First-principles data

Formula, Symmetry, Case, Theory, Result, lab value
Cu4TiTe4, I-42m, "ε_[110] = -0.75%, uniaxial", PBEsol, calculated smallest valence-to-conduction band gap at the same k-point 1.149 eV, -
Mg2Zn2SSe3, P3m1, "ε_[11-20] = -1%, uniaxial", B1WC, calculated smallest valence-to-conduction band gap at the same k-point 2.548 eV, -
Ag2WS4, I-42m, +3% axial strain along [100] at fixed cross-section, DD-RSH-CAM, calculated smallest valence-to-conduction band gap at the same k-point 3.040 eV, -
LiYSe2, P-3m1, -, HSE06, calculated smallest valence-to-conduction band gap at the same k-point 3.145 eV, -
Sr2Cu2ZrSe5, C2/m, -, r2SCAN, calculated smallest valence-to-conduction band gap at the same k-point 0.343 eV, -
InGaAl2N4, I-42m, -2.4% isotropic strain within the (001) plane, mBEEF, calculated smallest valence-to-conduction band gap at the same k-point 2.475 eV, -
ordered InP0.6As0.4, Imm2, -, HSE06, calculated smallest valence-to-conduction band gap at the same k-point 0.964 eV, "InP0.6As0.4 (alloy, F-43m): band gap 0.93 eV (film, 4 K, photoluminescence)"
Ga3B4P7, I-4m2, at 6 GPa, DD-r2SCANH, calculated smallest valence-to-conduction band gap at the same k-point 1.014 eV, -
In3AlP2As2, P3m1, -4.5% axial strain along [1-100] at fixed cross-section, HSE06, calculated smallest valence-to-conduction band gap at the same k-point 1.081 eV; energy difference ΔE with respect to the unstrained lattice 19.54 meV per atom; longitudinal stress in uniaxial tension (+) or compression (−) -5.526 GPa, -
Be2Cd2S3Se, P3m1, -, HISS, calculated smallest valence-to-conduction band gap at the same k-point 2.444 eV, -
ZnGeN2, I-42d, -0.5% isotropic strain within the (001) plane, N12, calculated smallest valence-to-conduction band gap at the same k-point 2.056 eV, unstrained ZnGeN2 (Pna21): band gap 3.3 eV (approximate value)
KP3, I4/mcm, on the lattice of RbP3, HSE06, calculated smallest valence-to-conduction band gap at the same k-point 2.005 eV, -
ZnSe, R3m, -, DSH, calculated smallest valence-to-conduction band gap at the same k-point 2.936 eV, ZnSe (F-43m): band gap 2.7 eV (p-type)
Cd3Zn3S5Se, P3m1, -, HSE06, calculated smallest valence-to-conduction band gap at the same k-point 2.268 eV, -
cubic BaZrO3, Pm-3m, -1% uniaxial strain along [001], HSE06, calculated smallest valence-to-conduction band gap at the same k-point 4.885 eV, "unstrained BaZrO3 (cubic perovskite, Pm-3m): smallest direct gap 5.3 eV (Gamma-Gamma)"
YTaO4, I-4m2, -, HSE06, calculated smallest valence-to-conduction band gap at the same k-point 4.614 eV, "YTaO4 (C2/c): optical gap 5.0 eV (single crystal, absorption edge from Tauc plots of polarized transmittance)"
MgGeP2, I-42d, -, WC, calculated smallest valence-to-conduction band gap at the same k-point 1.338 eV, "MgGeP2 (sphalerite, F-43m): band gap 2.0 eV"
InTaF6, R-3, -, DD-PBE0, calculated smallest valence-to-conduction band gap at the same k-point 7.196 eV, -
In2GaN3, P-3m1, +2% biaxial strain in the (0001) plane, HSE06@PBE, calculated smallest valence-to-conduction band gap at the same k-point 1.354 eV, -
TlInSeCl6, I-4, "ε_[001] = -2.4%, uniaxial", evGW@r2SCAN, calculated smallest valence-to-conduction band gap at the same k-point 4.612 eV, -
BeO, P63/m, -, DD-r2SCANH, calculated smallest valence-to-conduction band gap at the same k-point 10.30 eV, "BeO (wurtzite, P63mc): band gap 10.6 eV"
SrGa2O4, Pnma, -, r2SCAN+D3(BJ)-ATM, calculated smallest valence-to-conduction band gap at the same k-point 3.709 eV, -
BN, P-6m2, pressure: 3 GPa, HSE06, calculated smallest valence-to-conduction band gap at the same k-point 5.735 eV, "BN (hexagonal (h-BN), P63/mmc): smallest direct gap 6.45 eV (film, doped, 300 K, photocurrent excitation spectroscopy)"
KCdF2Br, P4/mmm, -, r2SCANh, calculated smallest valence-to-conduction band gap at the same k-point 4.820 eV, -
Hg2Cd4SeTe5, P3m1, lattice parameters set to Hg2Zn4SeTe5 values, HSE06, calculated smallest valence-to-conduction band gap at the same k-point 0.551 eV, -
Na2HgSe2, I4/mmm, +0.8% isotropic strain within the (001) plane, MN15, calculated smallest valence-to-conduction band gap at the same k-point 3.647 eV, -
In3Ga2P2Sb3, C2, -, GW (G0W0@HSE06), calculated smallest valence-to-conduction band gap at the same k-point 0.964 eV, -
GaAl2NP2, Imm2, pressure: 1.5 GPa, r2SCAN, calculated smallest valence-to-conduction band gap at the same k-point 0.973 eV, -
InScO3, R3c, -, HSE06, calculated smallest valence-to-conduction band gap at the same k-point 4.404 eV, -
KInCl3, R3, +0.5% isotropic strain within the (0001) plane, evGW0@r2SCAN, calculated smallest valence-to-conduction band gap at the same k-point 4.959 eV, -
MgI2, P63mc, -, r2SCANh, calculated smallest valence-to-conduction band gap at the same k-point 5.023 eV, -
Cd4SSe3, Pm, +1.6% biaxial strain in the (001) plane, WC, calculated smallest valence-to-conduction band gap at the same k-point 0.427 eV, -